Calculations on Cs₂Na₂HgP₂ in No. 166 with BLYP+D3(BJ) yield a GH of 3.68 GPa, a VRH-averaged elastic modulus E of 10.26 GPa, a second-order elastic constant C11 of 26.98 GPa, a second-order elastic constant C12 of 9.59 GPa and a second-order elastic constant C13 of 12.80 GPa.

With PBEsol, we obtain for Sr2AuAs in R3m a GH of 15.16 GPa, a VRH-averaged elastic modulus E of 39.36 GPa, a second-order elastic constant C11 of 54.81 GPa, a second-order elastic constant C12 of 24.92 GPa and a second-order elastic constant C13 of 21.02 GPa.

Calculations on Ti₂PtIn in No. 123 with SevenNet-l3i5 (machine-learned potential) yield a GH of 29.22 GPa, a VRH-averaged elastic modulus E of 81.81 GPa, a second-order elastic constant C11 of 152.1 GPa, a second-order elastic constant C12 of 118.0 GPa, a second-order elastic constant C13 of 132.8 GPa and a second-order elastic constant C33 of 166.8 GPa.

With PET-MAD-S 1.6 (machine-learned potential), we obtain for ScZr₂N in No. 65 a GH of 33.23 GPa, a VRH-averaged elastic modulus E of 89.75 GPa, a Poisson's ratio (Hill) of 0.350, a longitudinal sound speed in the polycrystalline material of 5.149 km s⁻¹, a transverse wave speed cT in a polycrystalline solid of 2.471 km s⁻¹ and an elastic Debye temperature θD of 313.2 K.

Calculations on In₃Al₂N₃P₂ in No. 8 with PET-OMAD-S (machine-learned potential) yield a GH of 48.00 GPa, a VRH-averaged elastic modulus E of 125.5 GPa, a Poisson's ratio (Hill) of 0.308, an estimated Vickers hardness (empirical correlation) of 7.248 GPa, a longitudinal sound speed in the polycrystalline material of 5.863 km s⁻¹ and a transverse wave speed cT in a polycrystalline solid of 3.089 km s⁻¹.

Calculations on ordered Cd₀.₂₅Hg₀.₅Zn₀.₂₅Te₀.₅S₀.₅ in No. 38 with Stillinger-Weber (force field) yield a GH of 22.17 GPa, a VRH-averaged elastic modulus E of 59.23 GPa, a maximum phonon frequency at Γ (simulation cell) of 406.1 cm⁻¹, an energy of mixing ΔE_mix (reference states: CdHg₂ZnTe₄ and CdHg₂ZnS₄, both in space group Amm2) of 26.33 meV/atom, a Poisson's ratio (Hill) of 0.336 and a longitudinal sound speed in the polycrystalline material of 3.645 km s⁻¹.

With PBEsol, we obtain for In₂Al₄N₃P₃ in No. 156 a GH of 45.77 GPa, a VRH-averaged elastic modulus E of 120.2 GPa, a second-order elastic constant C11 of 167.5 GPa, a second-order elastic constant C12 of 78.53 GPa, a second-order elastic constant C13 of 66.60 GPa and a second-order elastic constant C33 of 211.4 GPa.

Calculations on Sr₃Lu₂O₅Te in No. 123 with PBEsol yield a GH of 35.78 GPa, a VRH-averaged elastic modulus E of 93.82 GPa, a second-order elastic constant C11 of 150.9 GPa, a second-order elastic constant C12 of 102.9 GPa and a second-order elastic constant C13 of 43.16 GPa.

Calculations on RuAl₇ in No. 10 with MACE-MPA-0 (machine-learned potential) yield a GH of 39.75 GPa, a VRH-averaged elastic modulus E of 105.7 GPa, a Poisson's ratio (Hill) of 0.330, a longitudinal sound speed in the polycrystalline material of 6.332 km s⁻¹, a transverse wave speed cT in a polycrystalline solid of 3.188 km s⁻¹ and an elastic Debye temperature θD of 427.9 K.

With PBEsol, we obtain for Y₂RuZn₂ in No. 139 a GH of 35.35 GPa, a VRH-averaged elastic modulus E of 93.02 GPa, a second-order elastic constant C11 of 149.0 GPa, a second-order elastic constant C12 of 50.59 GPa, a second-order elastic constant C13 of 61.63 GPa and a second-order elastic constant C33 of 114.8 GPa.

With PET-OMat-S (machine-learned potential), we obtain for TiTaRu₂ in No. 63 a GH of 70.59 GPa, a VRH-averaged elastic modulus E of 191.8 GPa, a Poisson's ratio (Hill) of 0.358, a longitudinal sound speed in the polycrystalline material of 5.231 km s⁻¹, a transverse wave speed cT in a polycrystalline solid of 2.457 km s⁻¹ and an elastic Debye temperature θD of 331.7 K.

Calculations on NiCu₂Al in No. 123 with EAM (force field) yield a GH of 20.41 GPa, a VRH-averaged elastic modulus E of 56.19 GPa, a second-order elastic constant C11 of 87.34 GPa, a second-order elastic constant C12 of 68.94 GPa, a second-order elastic constant C13 of 71.44 GPa and a second-order elastic constant C33 of 85.18 GPa.

With PET-OMat-S (machine-learned potential), we obtain for In₄Ni₄Bi₃Sb in No. 215 a GH of 28.63 GPa, a VRH-averaged elastic modulus E of 75.95 GPa, a maximum phonon frequency at Γ (simulation cell) of 159.3 cm⁻¹, an energy of mixing ΔE_mix (reference states: InNiSb and InNiBi, both in space group F4̄3m) of 2.962 meV/atom, a Poisson's ratio (Hill) of 0.326 and a longitudinal sound speed in the polycrystalline material of 3.488 km s⁻¹.

Calculations on Ge₂MnTe₄ in No. 12 with MACE-MPA-0 (machine-learned potential) yield a GH of 11.63 GPa, a VRH-averaged elastic modulus E of 31.27 GPa, a maximum phonon frequency at Γ (simulation cell) of 184.1 cm⁻¹, a Poisson's ratio (Hill) of 0.344, a longitudinal sound speed in the polycrystalline material of 2.831 km s⁻¹ and a transverse wave speed cT in a polycrystalline solid of 1.380 km s⁻¹.

Calculations on ScBiS₂ in No. 1 with PET-MAD-S 1.6 (machine-learned potential) (remark: doubtful) yield a GH of 15.83 GPa, a VRH-averaged elastic modulus E of 41.63 GPa, a Poisson's ratio (Hill) of 0.315, a longitudinal sound speed in the polycrystalline material of 3.380 km s⁻¹, a transverse wave speed cT in a polycrystalline solid of 1.758 km s⁻¹ and an elastic Debye temperature θD of 198.3 K.

With PET-OMAD-S (machine-learned potential), we obtain for fluorite-type mercury(II) fluoride a GH of 6.97 GPa, a VRH-averaged elastic modulus E of 20.46 GPa, a second-order elastic constant C11 of 143.8 GPa, a second-order elastic constant C12 of 85.25 GPa, a second-order elastic constant C44 of 1.00 GPa and a Poisson's ratio (Hill) of 0.468.

Calculations on Al4PAs3 in Pm with GFN1-xTB (tight binding) yield a GH of 30.48 GPa, a VRH-averaged elastic modulus E of 79.56 GPa, a Poisson's ratio (Hill) of 0.305, an estimated Vickers hardness (empirical correlation) of 4.602 GPa, a longitudinal sound speed in the polycrystalline material of 5.567 km s⁻¹ and a transverse wave speed cT in a polycrystalline solid of 2.948 km s⁻¹.

Calculations on Ga₂AlP₂As in No. 164 with PET-OMAD-S (machine-learned potential) yield a GH of 39.66 GPa, a VRH-averaged elastic modulus E of 103.6 GPa, a second-order elastic constant C11 of 147.4 GPa, a second-order elastic constant C12 of 56.03 GPa, a second-order elastic constant C13 of 66.55 GPa and a second-order elastic constant C33 of 129.1 GPa.

With SevenNet-0 (machine-learned potential), we obtain for NaLuBi2O6 in R3 a GH of 36.16 GPa, a VRH-averaged elastic modulus E of 94.64 GPa, a second-order elastic constant C11 of 150.7 GPa, a second-order elastic constant C12 of 72.74 GPa, a second-order elastic constant C13 of 55.12 GPa and a second-order elastic constant C33 of 98.90 GPa.

Calculations on α-Zr₂N₂S with PET-OMAD-S (machine-learned potential) yield a GH of 85.12 GPa, a VRH-averaged elastic modulus E of 217.5 GPa, a second-order elastic constant C11 of 287.1 GPa, a second-order elastic constant C12 of 141.9 GPa, a second-order elastic constant C13 of 90.93 GPa and a second-order elastic constant C33 of 254.9 GPa.

Calculations on LiHgSBr in No. 156 with LDA yield a GH of 7.87 GPa, a VRH-averaged elastic modulus E of 22.19 GPa, a second-order elastic constant C11 of 67.68 GPa, a second-order elastic constant C12 of 47.15 GPa and a second-order elastic constant C13 of 28.47 GPa.

Calculations on K4PdPtH4 in Cmmm with PET-MAD-S 1.6 (machine-learned potential) yield a GH of 13.56 GPa, a VRH-averaged elastic modulus E of 33.70 GPa, a Poisson's ratio (Hill) of 0.242, a longitudinal sound speed in the polycrystalline material of 3.244 km s⁻¹, a transverse wave speed cT in a polycrystalline solid of 1.892 km s⁻¹ and an elastic Debye temperature θD of 229.3 K.

Calculations on AsSBr in No. 2 with PET-OMat-S+D3(BJ) (machine-learned potential) (remark: doubtful: the cell is unstable against strain in DFT) yield a GH of 8.89 GPa, a VRH-averaged elastic modulus E of 23.36 GPa and a Poisson's ratio (Hill) of 0.313.

With PET-OMat-S (machine-learned potential), we obtain for Rb₃ScAl₂Sb₃H₃ in No. 146 a GH of 9.63 GPa, a VRH-averaged elastic modulus E of 25.13 GPa, a maximum phonon frequency at Γ (simulation cell) of 1543 cm⁻¹, an energy of mixing ΔE_mix (reference states: RbScSbH and RbAlSbH, both in space group P3m1) of 16.58 meV/atom, a Poisson's ratio (Hill) of 0.305 and a longitudinal sound speed in the polycrystalline material of 3.170 km s⁻¹.

Calculations on ordered Mg₀.₅Cd₀.₂₅Zn₀.₂₅S in No. 115 with MACE-MPA-0 (machine-learned potential) yield a GH of 20.79 GPa, a VRH-averaged elastic modulus E of 55.74 GPa, a second-order elastic constant C11 of 94.72 GPa, a second-order elastic constant C12 of 29.73 GPa, a second-order elastic constant C13 of 50.07 GPa and a second-order elastic constant C33 of 74.88 GPa.

Calculations on RbLi₂BiBr₃Cl₃ in No. 1 with PBEsol yield a GH of 6.42 GPa, a VRH-averaged elastic modulus E of 16.59 GPa, a maximum phonon frequency at Γ (simulation cell) of 282.1 cm⁻¹, an energy of mixing ΔE_mix (reference states: RbLi₂BiCl₆ and RbLi₂BiBr₆, both in space group R3̄) of -0.050 meV/atom, a Poisson's ratio (Hill) of 0.291 and a longitudinal sound speed in the polycrystalline material of 2.509 km s⁻¹.

With PBEsol, we obtain for alpha-quartz silicon dioxide a GH of 39.55 GPa, a VRH-averaged elastic modulus E of 81.83 GPa, a ΔE relative to P41212 of 1.50 meV/atom, a Poisson's ratio (Hill) of 0.034 and a longitudinal sound speed in the polycrystalline material of 5.641 km s⁻¹. In the lab, it shows a shear modulus of 44.3 GPa (295 K, Voigt-Reuss-Hill average of measured elastic constants), a Young's modulus of 95.6 GPa (single crystal, Hill average of measured single-crystal constants), a Poisson's ratio of 0.078 (α-quartz, single crystal, 298 K, adiabatic, isotropic average from single-crystal data) and a longitudinal speed of sound of 5.8 km/s (quartz).

Calculations on Cu2CdGeS2Se2 in Fmm2 with PBEsol yield a GH of 26.48 GPa, a VRH-averaged elastic modulus E of 70.82 GPa, a Poisson's ratio (Hill) of 0.337, a longitudinal sound speed in the polycrystalline material of 4.511 km s⁻¹ and a transverse wave speed cT in a polycrystalline solid of 2.235 km s⁻¹.

With PET-OMat-S (machine-learned potential), we obtain for Ta₂V₃Cu in No. 166 a GH of 57.70 GPa, a VRH-averaged elastic modulus E of 155.7 GPa, a second-order elastic constant C11 of 233.6 GPa, a second-order elastic constant C12 of 146.0 GPa, a second-order elastic constant C13 of 124.4 GPa and a second-order elastic constant C33 of 296.1 GPa.

Calculations on In₄P₃Te in No. 221 with PET-OMAD-S (machine-learned potential) yield a GH of 35.19 GPa, a VRH-averaged elastic modulus E of 90.53 GPa, a maximum phonon frequency at Γ (simulation cell) of 215.2 cm⁻¹, a Poisson's ratio (Hill) of 0.286, a longitudinal sound speed in the polycrystalline material of 4.343 km s⁻¹ and a transverse wave speed cT in a polycrystalline solid of 2.377 km s⁻¹.

With MACE-MPA-0 (machine-learned potential), we obtain for TiNb₂Sn in No. 131 (remark: doubtful: the cell is unstable against strain in DFT) a GH of 66.29 GPa, a VRH-averaged elastic modulus E of 171.4 GPa, a second-order elastic constant C11 of 244.5 GPa, a second-order elastic constant C12 of 68.09 GPa, a second-order elastic constant C13 of 89.80 GPa and a second-order elastic constant C33 of 259.4 GPa.

With PET-OMAD-S (machine-learned potential), we obtain for Sc2MoB6 in P6/mmm a GH of 201.1 GPa, a VRH-averaged elastic modulus E of 458.2 GPa, a second-order elastic constant C11 of 532.1 GPa, a second-order elastic constant C12 of 26.76 GPa, a second-order elastic constant C13 of 121.4 GPa and a second-order elastic constant C33 of 320.2 GPa.